First-principles data

Task: estimate the r²SCAN result for Ni2V4O9 (space group P-3c1).
Answer: E_form -2.3 eV per atom

Q: What does r²SCAN give for Sn18Zr30ScSi5 (space group #166) (no spin)?
A: The E_form is -0.7 eV per atom.

Q: What does r2SCAN+rVV10 give for Cd3As2 (space group #206)?
A: The E_form is -0.1 eV per atom.
As measured, Cd3As2 (I41/acd) has a formation enthalpy of -56.01 kJ/mol (emf of a molten-salt cell).

Task: estimate the PBEsol result for Ti3Zr (space group #194).
Answer: E_form 0.0 eV per atom

Q: What does HSEsol give for Ti7ThBa16Se32 (space group #8)?
A: The E_form is -1.9 eV per atom.

Task: estimate the r²SCAN result for Sc10Ge3Te3 (space group #189).
Answer: E_form -0.9 eV per atom

Task: estimate the r²SCAN result for Cu8As (space group #63).
Answer: E_form 0.0 eV per atom

Task: estimate the r²SCAN result for W3B2 (space group #141).
Answer: E_form -0.3 eV per atom

Task: estimate the r²SCAN result for Ti15ReSi16 (space group Cm).
Answer: E_form -0.7 eV per atom

Q: What does r²SCAN give for Zn5SeS4 (space group #119)?
A: The E_form is -1.0 eV per atom.

Task: estimate the r2SCAN+rVV10 result for Ta24B6OTe47 (space group #6) (no spin).
Answer: E_form -0.5 eV per atom

Q: What does r2SCAN+D4 give for SbB15Se16 (space group #8) (no spin)?
A: The E_form is -0.1 eV per atom.

Task: estimate the r²SCAN result for zinc-blende BeS (space group F-43m).
Answer: E_form -1.2 eV per atom
In the lab, BeS (F-43m) shows a formation enthalpy of -55.8 kcal/mol (298 K).

Task: estimate the HSE06 result for BiCsO2 (space group #15).
Answer: E_form -1.3 eV per atom

Q: What does r²SCAN give for Sb8Te3 (space group R-3m)?
A: The E_form is -0.1 eV per atom.

Task: estimate the HSEsol result for Mg4TeSe3 (space group #31).
Answer: E_form -1.3 eV per atom

Task: estimate the HSEsol result for PbHg7Mg8Si16As32 (space group #82).
Answer: E_form -0.2 eV per atom

Task: estimate the r2SCAN+rVV10 result for Ge6Sb7Te16 (space group #1) (no spin).
Answer: E_form 0.0 eV per atom

Q: What does r²SCAN give for NbTaBa3O7 (space group #107)?
A: The E_form is -3.1 eV per atom.

Q: What does r²SCAN give for Ni15Si24Bi (space group #156)?
A: The E_form is -0.3 eV per atom.

Task: estimate the r²SCAN result for Pd3Sb (space group #59).
Answer: E_form -0.4 eV per atom

Q: What does r2SCAN+rVV10 give for InAgSiSe4 (space group #82)?
A: The E_form is -0.5 eV per atom.

Task: estimate the r2SCAN+U result for W2SrO6 (space group #12).
Answer: E_form -2.5 eV per atom

Task: estimate the HSE06 result for SrO2 (space group #139).
Answer: E_form -1.9 eV per atom
As measured, it has a formation enthalpy of -633.5 kJ/mol (tetragonal, 298 K).

Task: estimate the r²SCAN result for RhMg3 (space group #185).
Answer: E_form -0.3 eV per atom

Q: What does r²SCAN give for Ba4OF6 (space group P42/nmc)?
A: The E_form is -3.9 eV per atom.

Task: estimate the HSE06 result for CrMg6LiO8 (space group #123).
Answer: E_form -2.6 eV per atom

Q: What does HSE06 give for BaScO3 (space group Pm-3m)?
A: The E_form is -2.8 eV per atom.

Q: What does PBEsol give for Cr3Si4 (space group #139)?
A: The E_form is -0.4 eV per atom.

Task: estimate the r²SCAN result for ordoñezite (ZnSb2O6).
Answer: E_form -1.6 eV per atom

Q: What does r2SCAN+rVV10 give for In3Hg8K3 (space group #71)?
A: The E_form is -0.2 eV per atom.

Q: What does r²SCAN give for MgSc2 (space group #63)?
A: The E_form is 0.0 eV per atom.